DFT results

Crystal & Symmetry & System & lab value & Functional & Remark & Result \\
\hline
Zn₂Mg₂BeTe₅ & R3m, No. 160 & under uniaxial strain of +2.4% in the [11̄00] direction & - & DFT (r2SCAN) & - & strain-induced change in total energy 2.876 meV/atom; σ (uniaxial, tension positive) 1.306 GPa \\
AlRe₂ & I4/mmm, No. 139 & - & - & MS0 & doubtful & average band velocity magnitude at EF 4.939 10⁵ m/s \\
GaAuSSe & R3m, No. 160 & - & - & rVV10 & - & average DOS within approximately ±0.2 eV of the Fermi level 0.522 states/eV per atom \\
vanadium & Pm3̄n, No. 223 & - & V (Im-3m): volume = 13.88 Å³/atom (diffraction) & DFT (r2SCAN) & - & volume per atom 13.5 Å3/atom \\